Calculated properties

With DD-r2SCANH with spin-orbit coupling, we obtain for tetragonal SrO2 (strontium dioxide) [#139] a calculated band gap of 6.44 eV.
Measurements on PbO (phase not stated) find a band gap of 2.8 eV. Calculations on tetragonal PbO (plumbous oxide) [#113] with r2SCAN+rVV10 yield a calculated band gap of 2.14 eV.
With an optimally tuned hybrid, we obtain for hexagonal Be3 F9 K1 Mg1 [#188] a calculated band gap of 13.80 eV.
Calculations on orthorhombic Se4 Tl2 W1 [#62] with HSE06 yield a calculated band gap of 2.13 eV.
As measured, In1 K1 S6 Sn2 (layered SnS2-derived, trigonal, R-3m) has a band gap of 2.17 eV (powder, 300 K, UV-Vis diffuse reflectance). With HSE06, we obtain for monoclinic In1 K1 S6 Sn2 [#12] a calculated band gap of 2.56 eV.
Calculations on Rb2SiF6 [P63mc] with r2SCAN yield a calculated band gap of 8.32 eV.
Calculations on orthorhombic Ca1 Co4 La1 Zn6 [#65] with r2SCAN yield a calculated band gap of 0.00 eV.
With r2SCAN, we obtain for orthorhombic Al4 Ca1 Ni1 [#63] a calculated band gap of 0.00 eV.
Experiment gives Cs2PtI6 (Fm-3m) a band gap of 1.3 eV (powder, experimental gap). Calculations on Cs2PtI6 [Fm-3m] with PBE yield a calculated band gap of 0.65 eV.
Calculations on orthorhombic B1 C1 Th1 [#63] with rev-vdW-DF2 yield a calculated band gap of 0.00 eV.
With HSE06, we obtain for orthorhombic Cl1 Cs1 F1 H1 [#46] a calculated band gap of 6.49 eV.
With r2SCAN, we obtain for CsK2CoO2 [I4/mmm] a calculated band gap of 1.29 eV.
With an optimally tuned hybrid with spin-orbit coupling, we obtain for cubic Cs2 F6 Na1 Tl1 [#225] a calculated band gap of 7.98 eV.
With HSE06, we obtain for monoclinic Al1 C2 Li1 O6 [#15] a calculated band gap of 6.95 eV.
Calculations on rhombohedral As3 Ge3 Te2 [#166] with HSE06 yield a calculated band gap of 0.00 eV.
Calculations on Cs6PtSeI2 [P4/nmm] with HSE06 yield a calculated band gap of 2.37 eV.